DFT results

* HgZnTe$_{2}$ (R3m): PBEsol volume per atom 31 Å³/atom
* Na (Im-3m): PBEsol volume per atom 36 Å³/atom; vs expt.: volume 37.71 Å³/atom (5 K, diffraction)
* Mo3Ag (Pm-3m): r2SCAN volume per atom 16 Å³/atom
* 3C-SiC (F$\bar{4}$3m), +1.5% uniaxial strain along [111]: r2SCAN volume per atom 11 Å³/atom; vs expt.: unstrained SiC (F-43m): volume 10.35 Å³/atom (diffraction)
* cubic HgF$_{2}$, at 1.5 GPa: r2SCAN volume per atom 14 Å³/atom; vs expt.: HgF2 (Fm-3m) at ambient pressure: volume 14.17 Å³/atom (diffraction)
* B2AsN (P-4m2): PBE+SOC volume per atom 10 Å³/atom
* anti-NiAs-type NbN: PBEsol volume per atom 10 Å³/atom; vs expt.: volume 10.55 Å³/atom (diffraction)
* cubic TaC, at 7.5 GPa: LDA volume per atom 11 Å³/atom; vs expt.: TaC (Fm-3m) at ambient pressure: volume 11.04 Å³/atom (diffraction)